{"compound": "SnSSe", "space_group": "Cc", "method": "MACE-MPA-0+D3(BJ) (machine-learned potential)", "volume [Å3/atom]": 28}
{"compound": "In2CS", "space_group": "P3m1", "system": "(0001) in-plane biaxial strain of -1%", "method": "PBE", "volume [Å3/atom]": 21}
{"compound": "NaLiTa2S6", "space_group": "R32", "system": "at p = 5 GPa", "method": "PET-OMAD-S+D3(BJ) (machine-learned potential)", "volume [Å3/atom]": 18}
{"compound": "Mg7S5Se2", "space_group": "I-4m2", "method": "SevenNet-l3i5+D3(BJ) (machine-learned potential)", "volume [Å3/atom]": 23}
{"compound": "MnCoPdNi", "space_group": "Pmm2", "system": "-3% biaxial strain in the (001) plane", "method": "MACE-MPA-0 (machine-learned potential)", "volume [Å3/atom]": 12}
{"compound": "AlAg", "space_group": "P4/nmm", "measured": "AlAg (R-3m): volume = 17.18 Å³/atom (diffraction)", "method": "RPBE", "volume [Å3/atom]": 17}
{"compound": "LiCuO2", "space_group": "C2/m", "system": "at 10 GPa", "method": "CHGNet 0.3.0 (machine-learned potential)", "volume [Å3/atom]": 9}
{"compound": "BiTaSe4", "space_group": "Cm", "system": "(100) in-plane biaxial strain of +2%", "method": "PBE+D3(BJ)", "volume [Å3/atom]": 26}
{"compound": "PbGeSiO6", "space_group": "P2", "method": "SevenNet-l3i5 (machine-learned potential)", "volume [Å3/atom]": 18}
{"compound": "Nd2CuO4", "space_group": "I4/mmm", "system": "+4.5% uniaxial strain along [100]", "measured": "unstrained Nd2CuO4 (I4/mmm): volume = 13.53 Å³/atom (diffraction)", "method": "PET-OMat-S (machine-learned potential)", "volume [Å3/atom]": 14}
{"compound": "Nb2RuAg", "space_group": "P4/mmm", "method": "r2SCAN", "volume [Å3/atom]": 17}
{"compound": "ScAlN2", "space_group": "P3m1", "method": "LDA", "volume [Å3/atom]": 12}
{"compound": "Ru3Rh", "space_group": "Pm-3m", "system": "(110) in-plane biaxial strain of +3%", "method": "PBE", "volume [Å3/atom]": 15}
{"compound": "Li3Ga3NbO8", "space_group": "R-3m", "method": "MACE-MPA-0 (machine-learned potential)", "volume [Å3/atom]": 10}
{"compound": "B2 AuMg", "space_group": "Pm-3m", "measured": "volume = 17.31 Å³/atom (diffraction)", "method": "PET-OMat-S (machine-learned potential)", "volume [Å3/atom]": 18}
{"compound": "ScTaPd6", "space_group": "P4/mmm", "system": "+3% strain applied along the [110] axis", "method": "PBEsol", "volume [Å3/atom]": 15}
{"compound": "α-MoTe2", "system": "+2.4% strain applied along the [1-100] axis", "measured": "unstrained MoTe2 (P63/mmc): volume = 24.96 Å³/atom (diffraction)", "method": "r²SCAN+rVV10", "volume [Å3/atom]": 26}
{"compound": "VPtNi", "space_group": "Pmmm", "system": "-3% biaxial strain in the (001) plane", "method": "PBEsol", "volume [Å3/atom]": 12}
{"compound": "YScN2", "space_group": "C2/m", "method": "PBEsol", "volume [Å3/atom]": 13}
{"compound": "Ta2VN3", "space_group": "P-6", "method": "PBEsol", "volume [Å3/atom]": 11}
{"compound": "KCu4As2", "space_group": "R-3m", "system": "(0001) in-plane biaxial strain of +3%", "method": "PBE", "volume [Å3/atom]": 19}
{"compound": "Co2Au", "space_group": "P63/mmc", "system": "at p = 6 GPa", "method": "r2SCAN", "volume [Å3/atom]": 13}
{"compound": "InN", "space_group": "F-43m", "system": "+1% strain applied along the [111] axis", "measured": "unstrained InN (P63mc): volume = 15.39 Å³/atom (diffraction)", "method": "PBE", "volume [Å3/atom]": 16}
{"compound": "MgCd2S2Se", "space_group": "P3m1", "method": "SevenNet-l3i5 (machine-learned potential)", "volume [Å3/atom]": 26}